[r2SCAN+rVV10] ZrNHCl2 [Pnma]: magnetization M = 0.00 μB/atom
[r2SCAN+rVV10] CdZrO3 [R3c]: conduction-band density of states effective mass = 0.43 m0, effective electron mass m_n* in the direction of lowest mass = 0.41 m0, electron effective mass in the heaviest direction = 0.50 m0, CB to CB+1 separation ΔE at the CBM k-point = 1.60 eV, m*_DOS,h = 5.44 m0, minimum eigenvalue of the hole effective-mass tensor = 2.78 m0
[r²SCAN] YOCl [R-3m]: conduction-band density of states effective mass = 4.00 m0, effective electron mass m_n* in the direction of lowest mass = 0.87 m0, CB to CB+1 separation ΔE at the CBM k-point = 1.48 eV, m*_DOS,h = 3.00 m0, minimum eigenvalue of the hole effective-mass tensor = 1.47 m0, maximum eigenvalue of the hole effective-mass tensor = 3.42 m0
[r²SCAN] Y2PS [R-3m]: lowest principal value of ρ_e-ph at 300 K from the r2SCAN functional = 14.61 μΩ·cm, resistivity anisotropy ρ_max/ρ_min (r2SCAN) = 1.12, Ziman resistivity ρ_e-ph at T = 77 K (r²SCAN) = 1.91 μΩ·cm, phonon-limited (1/ρ)(dρ/dT) at T = 300 K from r2SCAN = 0.378 % per K, τ_Drude (300 K, r2SCAN) = 12.0 fs, r2SCAN plasma frequency = 5.18 eV
[r²SCAN] Na2ZnGeS4 [I-4]: heat of formation = -0.99 eV atom⁻¹
[r²SCAN] LaMgPd [P-62m]: volume per atom = 24.0 Å^3/atom
[r²SCAN] NbRhZn2 [F-43m]: magnetization M = 0.00 μB/atom
[phonons alone in r2SCAN, at 300 K] CaLuTe2 [R-3m]: r2SCAN electron mean free path at 300 K = 6.9 nm
[r2SCAN+rVV10] ScI3Cl2 [C2/m]: minimum optical vibrational frequency = 40 cm-1, frequency of the highest optical mode at the Γ point (LO–TO splitting included) = 309 cm-1
[r2SCAN+rVV10] LaReN3 [Pm-3m]: magnetization M = 0.00 μB/atom
[r2SCAN+D4] AuSCl [P21/c]: total (electronic + ionic) dielectric constant = 8.3
[HSE06] KBaBi [P63/mmc]: calculated min. direct gap = 0.36 eV
[PBEsol] LiPdCd2 [Fm-3m]: heat of formation = -0.41 eV atom⁻¹
[r2SCAN+rVV10] RbAuSe [Cmcm]: volume per atom = 31.3 Å^3/atom; vs experiment: volume 31.76 Å³/atom (diffraction)
[r2SCAN+rVV10] TlBiF4 [C2/m]: volume per atom = 16.0 Å^3/atom
[r²SCAN] ScReC2 [R3m]: volume per atom = 10.9 Å^3/atom
[PBEsol with the coupling to phonons] cubic antiperovskite La3AlN: linear specific heat coefficient = 8.70 mJ/(mol K²)
[HSE06] GaAsCl8 [F-43m]: calculated min. direct gap = 1.97 eV
[r²SCAN] IrBe2Al [Fm-3m]: D_calc = 8.99 g/cm3, E_hull (compound itself excluded from the hull) = 306 meV/atom, cohesive energy = 5.01 eV atom⁻¹, electronic DOS g(E_F) = 0.33 per eV per atom
[r2SCAN+rVV10] Be2Os(CN)6 [P-3m1]: total (electronic + ionic) dielectric constant = 3.8
[r²SCAN] NaZn2InTe4 [Pmn21]: heat of formation = -0.62 eV atom⁻¹
[PBEsol] SrOs2Si2 [I4/mmm]: phonon-limited electrical resistivity at 300 K in the lowest-resistivity direction = 16.58 μΩ·cm, ratio of the largest to the smallest principal resistivity = 3.03, Ziman resistivity ρ_e-ph at T = 77 K = 3.39 μΩ·cm, phonon-limited TCR at 300 K = 0.37 % per K, τ_Drude(300 K) = 16.0 fs, PBEsol plasma energy = 3.79 eV
[r²SCAN] Rb3LuGe3O9 [P1]: heat of formation = -2.26 eV atom⁻¹
[HSE06] Li2CaO2 [P-3m1]: magnetization M = 0.00 μB/atom
[r²SCAN] TiS2 [P-3m1]: heat of formation = -1.50 eV atom⁻¹; vs experiment: formation enthalpy -407.1 kJ/mol (A (low-temperature solid), 298 K)
[r2SCAN, of the electrons alone, at long wavelengths] TlGaTe2 [I4/mcm]: double refraction = 0.161, index of refraction = 3.427
[phonons alone in r2SCAN, at 300 K] Sc3Be2Si2As [R-3m]: r2SCAN electron mean free path at 300 K = 10.5 nm
[r²SCAN] CsScI3 [P63/mmc]: volume per atom = 41.8 Å^3/atom
[time-dependent LDA] KGdS4 [P4/nbm]: main peak position of the TDDFT energy-loss function = 18.7 eV
[r2SCAN+U] Bi2CoAlO6 [R3]: K_0 = 150 GPa
[r2SCAN+rVV10] LiSr2Sn3 [Pmmn]: heat of formation = -0.68 eV atom⁻¹
[r²SCAN] WAl5 [P6322]: lowest principal value of ρ_e-ph at 300 K from the r2SCAN functional = 9.69 μΩ·cm